Computed values

hybrid DFT (HSE06) run on ordered Ga0.25Al0.75N in #6 finished: calculated E_g (direct) = 4.95 eV, theoretical density = 4.04 g/cm3, energy above the lowest-energy combination of other phases = 4 meV per atom [measured: Ga0.25Al0.75N (alloy, wurtzite, P63mc): band gap 5.25 eV (film, 300 K, deep-UV photoluminescence)]
DFT (r2SCAN) run on GaAl2P3 in #38 finished: magnetic moment = 0.0 Bohr magnetons per atom
DFT (r2SCAN) run on AcB4 in #127 finished: incompressibility = 161 GPa
HSE06+D3 run on tetragonal SiS2 in I-42d finished: enthalpy of formation = -0.7 eV/atom [measured: SiS2 (Ibam): formation enthalpy -250.6 kJ/mol (298 K)]
DFT (r2SCAN) run on Nb8InSb in #83 finished: theoretical density = 8.66 g/cm3, E_coh per atom = 5.70 eV/atom, density of states at the Fermi energy = 1.009 per eV per atom
DFT (r2SCAN) run on PtAg(0001) surface in #187 finished: surface energy = 1.2 J/m2
r2SCAN+U run on CuScO3 in #62 finished: shear modulus of elasticity = 87 GPa, Young's modulus = 228 GPa
DFT (r2SCAN) run on Zn4H2SCl4 in #36 finished: volume per atom = 24 Å³ per atom
DFT (r2SCAN) run on T2-W5SiB2 finished: theoretical density = 15.96 g/cm3, energy above the lowest-energy combination of other phases = -13 meV per atom, E_coh per atom = 7.38 eV/atom, density of states at the Fermi energy = 0.48 per eV per atom
DFT (r2SCAN) run on Cr4Al in R-3m, (10-14) surface finished: IP = 3.8 eV
DFT (r2SCAN) run on Sm2O3 in C2/m finished: volume per atom = 15 Å³ per atom [measured: volume 14.97 Å³/atom (diffraction)]
hybrid DFT (HSE06) run on MgIn2SiAs4 in #82 finished: magnetic moment = 0.0 Bohr magnetons per atom
hybrid DFT (HSE06) run on LiBa2Zr(PO4)3 in #173 finished: calculated E_g (direct) = 5.55 eV
r2SCAN+U run on Ni2(SeO3)Cl2 in #62 finished: largest atom-resolved magnetic moment = 1.67 Bohr magnetons, saturation magnetisation μ_0M_s = 0.00 T, energy advantage of parallel spin alignment over the best alternative arrangement = -11 meV per magnetic atom
HSE06, on the structure from r2SCAN+U, of the electrons alone, at long wavelengths run on Fe4B6O13 in Cc finished: birefringence magnitude = 0.016, refr. index = 1.706
DFT (r2SCAN) run on CaSi(BO3)2 in R-3 finished: volume per atom = 9 Å³ per atom
DFT (r2SCAN) run on hexagonal ReB2 in P63/mmc finished: incompressibility = 354 GPa [measured: bulk modulus 360 GPa (hexagonal ReB2, synchrotron powder XRD in diamond anvil cell)]
r2SCAN+rVV10, from the Fermi surface run on Ag3Sn in #194 finished: average Drude plasma frequency = 6.41 eV
DFT (r2SCAN) run on Ag2In4Se7 in #5 finished: enthalpy of formation = -0.6 eV/atom
DFT (r2SCAN) run on SiO2 in Ia-3d finished: enthalpy of formation = -3.0 eV/atom [measured: SiO2 (alpha quartz, P3121): formation enthalpy -910.94 kJ/mol]
HSE06 with spin-orbit coupling where it matters run on α-Zn3P2 in #137, carriers: both finished: conduction-band effective mass = 0.23 mₑ
r2SCAN+rVV10 run on Tl2PbTe3 in #164 finished: magnetic moment = 0.0 Bohr magnetons per atom
r2SCAN+U run on Li6Mg3CrGe2O12 in #1 finished: enthalpy of formation = -2.4 eV/atom
Boltzmann equation in r2SCAN run on Sc2TeO6 in #136, temperature: 300 finished: isotropic average of the lattice thermal conductivity at 300 K at the r2SCAN level = 18.3 W/m-K, minimum over directions of the lattice thermal conductivity κ_l at 300 K from r2SCAN Boltzmann transport = 18.07 W/m-K, lattice thermal conductivity anisotropy ratio κ_max/κ_min at 300 K (BTE, r2SCAN) = 1.03, mean relative phonon linewidth at 300 K (BTE, r2SCAN) = 1.17 %, r2SCAN BTE coherent share of κ_lat at 300 K = 2.30 %